Simulation summary

formula, symmetry, method, average volume per atom [Å³/atom], observed
Bi12SiO20, I23, HSE06+D3, 15.1, volume 15.63 Å³/atom (diffraction)
Pb4(BO3)2(SO4), P21/c, PBE0, 15.1, "volume 14.55 Å³/atom (294 K, diffraction)"
zinc selenite (ZnSeO3), "Pbca, #61", LAK, 13.8, volume 13.40 Å³/atom (diffraction)
Sr(OH)2, Pnma, optB86b-vdW, 11.6, -
cubic Laves phase LuFe2, -, LAK, 17.2, -
B2 YIr, Pm-3m, optB86b-vdW, 19.8, volume 19.65 Å³/atom (diffraction)
corundum (alumina), -, HSEsol, 8.3, volume 8.48 Å³/atom (diffraction)
cubic lutetium oxide, -, PBE0, 14.0, volume 14.04 Å³/atom (diffraction)
Na2 S6 Sn2 Zn1, "Fdd2, #43", r2SCAN meta-GGA, 25.8, "volume 25.28 Å³/atom (293 K, diffraction)"
Ca1 P2 Zn2, "P-3m1, #164", r²SCANh, 19.1, volume 19.31 Å³/atom (diffraction)
Cd1 S4 Yb2, "Fd-3m, #227", DFT-LDA, 23.0, volume 24.24 Å³/atom (diffraction)
dolerophanite (copper oxysulfate), -, MS2, 12.1, volume 11.94 Å³/atom (diffraction)
hafnium germanate (HfGeO4), "I4_1/a, #88", B3LYP, 10.6, volume 10.34 Å³/atom (diffraction)
orthorhombic silicon disulfide, -, HSE06+D3, 23.2, volume 24.65 Å³/atom (diffraction)
hexagonal Mn5Si3, "P6_3/mcm, #193", AM05, 10.9, volume 12.38 Å³/atom (diffraction)
C15 LaRh2, -, "PET-OMATPES (a learned potential that was trained on r²SCAN), at its own relaxed structure and not DFT's", 18.7, volume 18.49 Å³/atom (diffraction)
diamond cubic silicon, -, r2SCAN meta-GGA, 20.2, "volume 20.02 Å³/atom (298 K, diffraction)"
hcp cadmium, -, SCAN, 21.4, volume 21.59 Å³/atom (diffraction)
GdCOB (Ca4GdO(BO3)3), "Cm, #8", r²SCAN0, 12.4, volume 12.49 Å³/atom (diffraction)
Mn5Si3-type Y5Si3, -, SCAN, 24.7, -
Ge3 V5, "I4/mcm, #140", r²SCAN+D4, 13.7, Ge3 V5 (P63/mcm): volume 14.23 Å³/atom (diffraction)
Eu3 In2 P4, "Pnnm, #58", B3LYP, 27.6, "volume 25.59 Å³/atom (90 K, diffraction)"
TmZn, Pm-3m, DFT (PBE), 21.8, volume 21.70 Å³/atom (diffraction)
Ag5 Cs1 Te3, "P4_2/mnm, #136", PBE0, 28.5, volume 27.51 Å³/atom (diffraction)
cubic indium arsenide, "F-43m, #216", LAK, 30.0, volume 27.79 Å³/atom (diffraction)
RuB2-type osmium diboride, -, r²SCAN+D3, 9.1, volume 9.14 Å³/atom (diffraction)
NdB6, Pm-3m, r²SCAN0, 10.0, volume 10.05 Å³/atom (diffraction)
FeB-type titanium monosilicide, "Pnma, #62", DFT (PBE), 14.9, -
rock-salt rubidium hydride, -, BLYP, 28.9, "volume 27.35 Å³/atom (298 K, diffraction)"
tetragonal barium carbide, "I4/mmm, #139", r²SCAN0, 23.0, -
Cs2 Mg1 Se8 Sn3, "P2_12_12_1, #19", r2SCAN meta-GGA, 35.2, "volume 33.29 Å³/atom (293 K, diffraction)"
ErFeO3, Pnma, r²SCAN+D3, 10.9, volume 11.15 Å³/atom (diffraction)